First-principles data

According to HSE06, chromium(VI) fluoride (CrF₆) (space group R-3) (4 GPa) has a calculated smallest direct gap of 3.082 eV.

At the PET-OMat-S (machine-learned potential) level, Pt₂AuSn₄ (space group R-3m) (+3% equibiaxial strain in (0001)) shows a mean atomic volume of 24 Å³ per atom.

According to PET-OMat-S (machine-learned potential), Bi₂CN₂O₂ (space group P-3m1) (-1.2% equibiaxial strain in (10-10)) has an E(ε) − E(0) of 1.842 meV/atom and a direction-averaged in-plane stress σip (positive for tension) of -1.577 GPa.

Experimentally, Ti3Ga (P63/mmc) has a volume of 16.54 Å³/atom (diffraction). At the PBEsol level, Ti3Ga (space group I4/mmm) shows a mean atomic volume of 16 Å³ per atom.

At the MACE-MPA-0 (machine-learned potential) level, Cs2LiYI6 (space group Fm-3m) (-1% uniaxial strain along [110]) shows a mean atomic volume of 44 Å³ per atom.

At the DD-RSH-CAM level, Pb₄Mg₂Se₅Te (space group P-3m1) (+2.4% equibiaxial strain in (11-20)) shows a calculated band gap of 0.7 eV.

At the PBEsol level, BaSc₂FeO₆ (space group R-3) (sheared by +2.25% between the [0001] and [1-100] axes) shows a net spin moment of 0.2 μB/atom.

According to PBEsol, Ta₅W₄ (space group P-3m1) has a DOS within ~0.2 eV of EF of 0.794 states/eV per atom.